Computed values

Within r²SCAN, the Ti$_{2}$NbSi (021) surface (#63) is found to have a work function of 3.96 eV. Pd3Si (Pm-3m) was studied in r²SCAN, where its shear modulus equals 67 GPa and its Young's modulus equals 180 GPa. AgCu2SbS4 (I-42m) was studied in r²SCAN, where its net magnetic moment equals 0.00 μB per atom. Within r²SCAN, ZnBeSe2 (I-42d) is found to have a net magnetic moment of 0.00 μB per atom. GeAs$_{4}$Se$_{8}$ (#216) was studied in HSE06, with r²SCAN's spin-orbit correction, where its computed band gap in the cell equals 0.86 eV. Within r²SCAN, the HfMoP (10$\bar{1}$0) surface (#189) is found to have a surface energy of 2.38 J/m². Within r²SCAN+DMFT at 600 K with J = 0.4 eV and a fixed double counting, orthorhombic cobalt ditelluride (#58) (j: 0.4, double counting: fixed, bands: r2scan, kelvin: 600) is found to have a magnetic ions' share of the states at the poorer edge of the gap by DMFT, taken as 0 if there is no gap or a wide band sets it of 0.00 %. The (011) surface of Fe5Ga3Ge2 (Cmcm) was studied in r²SCAN, where its surface energy equals 1.48 J/m². Within r²SCAN, VSn$_{2}$ (#70) is found to have a formation energy of -0.05 eV per atom. Within PBEsol, TiVH4 (R-3m) is found to have a formation energy of -0.44 eV per atom. Cu3PS4 (I-42m) was studied in HSE06, where its net magnetic moment equals 0.00 μB per atom. Within HSE06, Ag4ZrSe4 (I-42m) is found to have a computed band gap of 1.91 eV. ScMnSi$_{2}$ (#55) was studied in r²SCAN, where its bulk modulus equals 106 GPa. CaB$_{2}$C$_{6}$ (#191) was studied in r²SCAN+rVV10, where its density equals 2.17 g/cm³, its energy above competing phases equals 38 meV/atom, its cohesive energy equals 6.99 eV/atom and its states at Fermi level equals 0.04 per eV per atom. Within derived from G0W0 from HSE06, Ba$_{3}$PbCl$_{4}$F$_{4}$ (#99) is found to have a widening of HSE06's gap by G0W0 of 1.56 eV. rock-salt PbSe (Fm-3m) was studied in r²SCAN+rVV10, where its volume equals 28.9 Å³ per atom. When it is measured, the volume is 28.71 Å³/atom (diffraction). Si2N3H (Cmc21) was studied in the RPA on formation and cohesion (on r²SCAN's orbitals), where its cohesive energy by the RPA equals 5.26 eV per atom and its formation energy by the RPA equals -1.00 eV per atom. orthorhombic dicalcium germanide was studied in derived from r²SCAN and from the RPA on formation and cohesion (on r²SCAN's orbitals), where its disagreement between the RPA's formation energy and the functional's equals 0.084 eV per atom. Within RPBE, NiAs-type IrSb (compare: mixture) is found to have a band gap in RPBE of 0.00 eV. Within r²SCAN (on a learned potential's structures, which DFT didn't relax again where its forces were small, with any size correction from that potential's own relaxations), cubic aluminum arsenide (ion: Al, by: vacancy, directions: 1) is found to have a migration barrier for Al by vacancies along the easiest path of 1.81 eV. PbNiF$_{6}$ (#148) was studied in the RPA on formation and cohesion (on r²SCAN's orbitals), where its cohesive energy by the RPA equals 3.44 eV per atom and its formation energy by the RPA equals -1.99 eV per atom. Within a fit to the RPA's screening (on r²SCAN's bands), MgHgSn$_{2}$P$_{4}$ (#82) is found to have an inverse range of the screening of 1.18 Å⁻¹. Sc$_{3}$Ir$_{2}$ (#164) was studied in r²SCAN, where its density equals 8.86 g/cm³, its energy above competing phases equals 31 meV/atom, its cohesive energy equals 6.18 eV/atom and its states at Fermi level equals 0.68 per eV per atom. Within PBEsol+DMFT at 600 K with a fixed double counting, Sc$_{2}$Rh$_{5}$BeB$_{2}$ (#127) (double counting: fixed, bands: pbesol, kelvin: 600) is found to have a magnetic ions' share of the states at the poorer edge of the gap by DMFT, taken as 0 if there is no gap or a wide band sets it of 0.00 %.